We ran DFT (r2SCAN) on tetragonal ordered Ga₀.₆Al₀.₄As in I4̄m2 (+3% uniaxial strain along [100]) and found that its volume is 23.2 Å³/atom.

We ran rVV10 on orthorhombic C₃H₂₀N₄O₁₀ in Fmm2 (at 1 GPa) and found that its volume is 7.8 Å³/atom. In experiments on C3H20N4O10 (Fmm2) at ambient pressure, the volume is 8.10 Å³/atom (diffraction).

We ran DFT-PBEsol on bcc Ag (+3.6% uniaxial strain along [001]) and found that its volume is 16.7 Å³/atom. In experiments on unstrained Ag (Fm-3m), the volume is 17.06 Å³/atom (diffraction).

We ran GFN1-xTB (tight binding) on TiO in Fm-3m and found that its volume is 10.2 Å³/atom. In experiments on TiO (Fm-3m), the volume is 9.89 Å³/atom (diffraction).

When hexagonal Ir₃Fe in P6₃/mmc is calculated with DFT-PBEsol (remark: not the ground state), the volume is 13.4 Å³/atom.

We ran SCAN on orthorhombic AlGaSbAs in Pmm2 and found that its volume is 25.7 Å³/atom.

We ran hybrid DFT (HSE06) on tetragonal VTaSi₂As₂ in P4mm (+2.4% biaxial strain in the (110) plane) and found that its volume is 15.6 Å³/atom.

When CsCrSb2S7 in C2 is calculated with SevenNet-l3i5 (machine-learned potential), the volume is 32.8 Å³/atom.

When Ga2SiGeO6 in P31m (at 6 GPa) is calculated with DFT-PBEsol, the volume is 11.6 Å³/atom.

When monoclinic Ni₃Cu₃Co₂ in Pm is calculated with DFT-PBEsol, the volume is 10.7 Å³/atom.

We ran DFT-PBEsol on trigonal NiPt₂Ti₃Si₃ in P3m1 (-1% uniaxial strain along [11-20]) and found that its volume is 15.7 Å³/atom.

We ran PET-OMat-S (machine-learned potential) on hexagonal PtBaS₃ in P6₃/mmc and found that its volume is 24.5 Å³/atom.